Task: estimate the HSE06 result for F_N (next to 2 Hf, 3 Nb and 1 Zr) in ordered Hf0.5Zr0.5NbN2 (space group C2/m) (12.5% F-doped) (remark: doubtful: this method may have relaxed the cell to another structure than the given one).
Answer: density of states within about 0.4 eV of the Fermi level 0.160 states/eV per atom

Task: estimate the r²SCAN+D3(BJ) result for V_Te^{0} (site 2 of 2) in ordered GaTe0.5Se0.5 (space group P-1) (supercell of 32 atoms).
Answer: calculated widest gap near the Fermi level 0.237 eV and calculated gap between filled and empty levels 0.237 eV
Measurements on GaTe0.5Se0.5 (alloy, monoclinic, C2/m) find a band gap of 1.8 eV (nanostructure, photoluminescence).

Task: estimate the PBEsol result for VPtPd6 (space group P4/mmm).
Answer: density of states within about 0.4 eV of the Fermi level 1.133 states/eV per atom, spin polarisation near the Fermi level 7.29 % and largest spin moment on one atom 0.405 μB

Q: What does HSE06 give for Mg4B15Ge (space group Cm) (middle pair)?
A: The calculated widest gap near the Fermi level is 0.715 eV and the calculated gap between filled and empty levels is 0.715 eV.

Q: What does r2SCAN give for P substituting for S (site 2 of 3) in Cr5S8 (space group C2/m) (1 in 16) (remark: not the ground state)?
A: The density of states within about 0.4 eV of the Fermi level is 0.251 states/eV per atom, the spin polarisation near the Fermi level is 88.06 %, the net spin moment of the cell is 27 μB and the largest spin moment on one atom is 2.956 μB.

Q: What does r2SCAN give for Ag_Al^{0} (site 1 of 2) in Ag3Al4 (space group R3) (in the aluminum-rich limit, using a cell of 28 atoms)?
A: The formation energy is -0.19 eV.

Q: What does PET-OMat-S (machine-learned potential) give for Co3Pt3Cu (space group R3m)?
A: The elastic constant C44 is 67.44 GPa and the Poisson's ratio (Hill average) is 0.302.

Task: estimate the HISS result for the (100) face of MgAg2GeSe4 (space group I-4) (11.9 Å thick layer).
Answer: calculated smallest direct gap 2.148 eV

Q: What does HSE06 give for the (100) face of ordered Cd0.5Zn0.5Se (space group Pmn21) (4.1 Å thick layer)?
A: The calculated band gap is 3.32 eV.
In experiments on bulk Cd0.5Zn0.5Se (alloy, F-43m), the band gap is 2.1 eV (experimental value quoted from Adachi's 2009 compilation).

Task: estimate the PBEsol result for a neutral Mg-on-Al antisite (site 2 of 3) in Ca2MgAu3Al4 (space group P-4m2) (30-atom cell).
Answer: density of states within about 0.4 eV of the Fermi level 0.505 states/eV per atom

Task: estimate the WC result for the (110) surface of Mg2MnGaN4 (space group Pmn21) (8.5 Å film).
Answer: largest spin moment on one atom 1.667 μB

Task: estimate the HSE06 result for V_Fe^{0} in Sc2FeAu (space group P4/mmm) (supercell of 32 atoms).
Answer: density of states within about 0.4 eV of the Fermi level 0.369 states/eV per atom

Task: estimate the HSE06 result for V_Al^{0} in Pd8InAl2 (space group P-1) (33-atom cell, μi = μi(pure element)) (remark: doubtful: it includes the strain energy of another functional's geometry).
Answer: formation energy 3.55 eV

Task: estimate the HSE06 result for Ba2Ag2S2Se (space group C2/m).
Answer: calculated band gap 2.00 eV

Q: What does r2SCAN give for Ta_Sn^{0} in Ta2V3Sn (space group P63/mmc) (36-atom cell, μi = μi(pure element))?
A: The formation energy is -0.45 eV.

Q: What does HISS+SOC give for the (010) surface of Rh2B (space group Pnma) (5.7 Å film)?
A: The density of states within about 0.2 eV of the Fermi level is 0.349 states/eV per atom.